Simulation summary

WTi$_2$Zr (P4/mmm) was studied in PET-OMat-S (machine-learned potential), where its second-order elastic constant C$_{44}$ equals 23.78 GPa, its Poisson's ratio ν$_H$ in the Hill approximation equals 0.379, its polycrystalline P-wave velocity equals 4.186 km/s, its polycrystalline shear wave velocity equals 1.848 km/s and its θ$_D$^el equals 235.7 K. Within r2SCAN meta-GGA, post-perovskite MgSiO$_3$ (under uniaxial strain of -2% in the [010] direction) (remark: without LO-TO splitting) is found to have an ω$_{max}$(Γ) of 832 cm-1. As measured, unstrained MgSiO3 (R-3) has a highest zone-centre phonon of 802 cm⁻¹ (powder, 293 K, Raman spectroscopy). Within optB88-vdW, BaBi2O4 (R-3m) is found to have an effective mass of electrons of 3.42 m_0. Cd$_3$La$_2$Ca (P4/mmm) was studied in HISS, where its mean atomic volume equals 30.4 Å³/atom. SnMg$_3$Se$_4$ (Cmmm) was studied in r2SCAN meta-GGA, where its isotropic shear modulus μ (Hill approximation) equals 37.04 GPa, its isotropic Young's modulus in the Voigt–Reuss–Hill (VRH) scheme equals 92.80 GPa, its Poisson's ratio ν$_H$ in the Hill approximation equals 0.253, its polycrystalline P-wave velocity equals 4.879 km/s and its polycrystalline shear wave velocity equals 2.806 km/s. PtIrSi (P4/nmm) was studied in MACE-MPA-0 (machine-learned potential) (remark: without LO-TO splitting), where its ω$_{max}$(Γ) equals 475 cm-1. Zn$_2$IrTi (F$\bar{4}$3m) was studied in SCAN+rVV10, where its ΔH$_f$ equals -0.52 eV/atom. Within r2SCAN meta-GGA, Rb2NaAgTiSe4 (C222) is found to have a mass density of 3.880 g/cm3, a mean nearest-neighbour distance of 2.751 angstrom, a unit-cell parameter a of 6.832 angstrom, a unit cell dimension b of 13.72 angstrom, a cell parameter along the c axis of 6.075 angstrom and an avg. distance from Ag to its 4 NNs of 2.652 angstrom.